When the (011) face of LuTi2N2 (Immm) is calculated with PBEsol, the specific surface energy is 2.2 J m-2. We ran HSE06 on La2Se3 (Pnma) and found that its volume per atom is 28 Å^3/atom. When the (100) face of IrCuBe2 (Fm-3m) is calculated with r2SCAN, the specific surface energy is 2.2 J m-2. When Y14H3O14F11 (R3) is calculated with r2SCAN, the net magnetic moment μ is 0.0 μB/atom. We ran a learned potential, on slabs that it relaxed and DFT didn't on LiNbO3-type FeGaO3 and found that its mean surface energy γ of the equilibrium morphology (slabs relaxed by ML force field, not by DFT) is 1.68 J m-2, its area fraction of the dominant facet family in the Wulff shape (MLIP-relaxed slabs, no DFT relaxation) is 33 %, its equilibrium crystal shape (ECS) flatness (slabs relaxed by ML potential, not DFT) is 1.14, its Wulff shape elongation (MLIP-relaxed slabs, no DFT relaxation) is 1 and its sphericity Ψ of the Wulff construction from slabs optimized with a machine-learned interatomic potential and not with DFT is 0.96. When Li7Ag32AuF40 (P2) is calculated with r2SCAN, the volume per atom is 13 Å^3/atom. We ran r2SCANh on PtS (P42/mmc) and found that its net magnetic moment μ is 0.0 μB/atom. When Ta6W5Bi2 (I4/mmm) is calculated with r2SCAN, the shear modulus μ is 38 GPa and the Young's modulus (Y) is 101 GPa. When Zr9Be8PbSi8Bi (P2/m) is calculated with r2SCAN, the theoretical density is 5.87 g/cm3, the energy relative to competing phases is 26 meV/atom, the cohesion energy is 5.30 eV per atom and the DOS at EF is 0.21 per eV per atom. We ran the study of a defect in HSE06 (in r2SCAN's lattice) on a substitutional K impurity at the Ra site (KRa) in Ra2InPaO6 (Fm-3m) and found that its HSE06 donor ionization energy is 4.99 eV, its acceptor transition level of the defect above the valence band maximum (HSE06) is 0.23 eV and its HSE06 trap depth of the deepest defect level, relative to the nearest band edge is 0.23 eV. When KBa3Al5SiO12Te (P2) is calculated with r2SCAN, the compression modulus is 89 GPa. In experiments on NiWO4 (P2/c), the smallest direct gap is 3.0 eV (nanostructure, UV-Vis-NIR absorbance). When wolframite NiWO4 is calculated with HSE06, the calculated Eg (direct) is 4.05 eV.